DFT results

With PBE+U, we obtain for tetragonal KNi3F10 (potassium nickel fluoride) in I-42m, tetragonal a cell volume per atom of 11 A^3/atom.
Calculations on tetragonal intermetallic Au2In4Sn in I4mm, tetragonal (-3.6% uniaxial strain parallel to [001]) with r2SCAN meta-GGA yield a cell volume per atom of 23 A^3/atom.
Calculations on cubic niobium in Im-3m, cubic with BEEF-vdW yield a cell volume per atom of 18 A^3/atom. In experiments on it, the volume is 17.98 Å³/atom (diffraction).
Calculations on CaCuFeGe2 in I-4m2 with SevenNet-l3i5 (machine-learned potential) (remark: not the ground state) yield a cell volume per atom of 17 A^3/atom.
With GGA-PBEsol, we obtain for Hf2Ti2Cr3N7 in R3m (at 3 GPa) a cell volume per atom of 9 A^3/atom.
With EAM (force field), we obtain for hexagonal intermetallic Co3Fe in P63/mmc, hexagonal a cell volume per atom of 11 A^3/atom.
With r2SCAN meta-GGA, we obtain for monoclinic ZnGa2SnN4 (zinc gallium tin nitride) in Pm, monoclinic a cell volume per atom of 12 A^3/atom.
Calculations on Ta3V2CN4 in P3m1 with PET-OMat-S (machine-learned potential) yield a cell volume per atom of 10 A^3/atom.
Calculations on tetragonal intermetallic CrAl3 in I4/mmm, tetragonal with r2SCAN meta-GGA (remark: not the ground state; doubtful) yield a cell volume per atom of 15 A^3/atom.
Calculations on Cs2NaTiCl6 in Fm-3m (at 1.5 GPa) with r2SCAN meta-GGA yield a cell volume per atom of 27 A^3/atom.
Calculations on orthorhombic Al2As3In2N in Cmmm, orthorhombic with GGA-PBEsol yield a cell volume per atom of 18 A^3/atom.
With DFT-LDA, we obtain for trigonal HfSe3TaTe in P3m1, trigonal a cell volume per atom of 23 A^3/atom.